DFT results

AlGaP₂ [P-4m2, no. 115] by DFT (LDA) => hole conductivity effective mass (directional harmonic mean) 0.267 m₀
GaP, under an applied pressure of 4 GPa by MS2 => hole conductivity effective mass (directional harmonic mean) 0.244 m₀; vs experiment: GaP (F-43m) at ambient pressure: hole mass 0.5 m_e (mean value)
wurtzite CdSe, under an applied pressure of 2 GPa by DFT (PBEsol) => hole conductivity effective mass (directional harmonic mean) 0.174 m₀; vs experiment: CdSe (P63mc) at ambient pressure: hole mass 0.6 m_e
CdTe, under biaxial strain of +1.2% in the (001) plane by DFT (r2SCAN) => hole conductivity effective mass (directional harmonic mean) 0.201 m₀, strain energy 1.062 meV/atom, average in-plane stress (tensile positive) 0.456 GPa; vs experiment: unstrained CdTe (zincblende, F-43m): hole mass 0.66 m_e (77 K)
AlB₂N₃ [I-4m2, no. 119] by DFT (PBEsol) (remark: doubtful) => hole conductivity effective mass (directional harmonic mean) 0.785 m₀
CsO₃Cl [R3m, no. 160] by DFT (PBEsol) => hole conductivity effective mass (directional harmonic mean) 2.986 m₀
zinc blende ZnS, under an applied pressure of 5 GPa by DFT (PBEsol) => hole conductivity effective mass (directional harmonic mean) 0.360 m₀, polycrystalline shear modulus in the Voigt-Reuss-Hill approximation 33.52 GPa, E_Hill 90.60 GPa, stiffness matrix element C11 127.5 GPa, stiffness matrix element C12 88.53 GPa; vs experiment: ZnS (F-43m) at ambient pressure: Young's modulus 74.5 GPa (Cleartran), C11 104.6 GPa (single crystal, 300 K); ZnS (cubic, F-43m) at ambient pressure: C12 65 GPa (single crystal); ZnS (sphalerite, F-43m) at ambient pressure: shear modulus 32.3 GPa (isotropic polycrystal average); ZnS (zincblende, F-43m) at ambient pressure: hole mass 0.59 m_e (300 K)
NaCl-type RbI by DFT (PBEsol) => hole conductivity effective mass (directional harmonic mean) 1.056 m₀, polycrystalline shear modulus in the Voigt-Reuss-Hill approximation 5.27 GPa, E_Hill 13.64 GPa, stiffness matrix element C11 27.42 GPa, stiffness matrix element C12 2.91 GPa, stiffness matrix element C44 2.75 GPa; vs experiment: shear modulus 4.99 GPa (rock salt, 295 K, Hill average of measured single-crystal constants, ultrasonic pulse), Young's modulus 13.04 GPa (NaCl structure, polycrystal, 298 K, Voigt-Reuss-Hill average of single-crystal constants, from single-crystal elastic constants), C11 25.73 GPa (300 K), C12 3.6 GPa (NaCl structure, single crystal, 4.2 K, adiabatic), C44 2.81 GPa (single crystal, 240 K)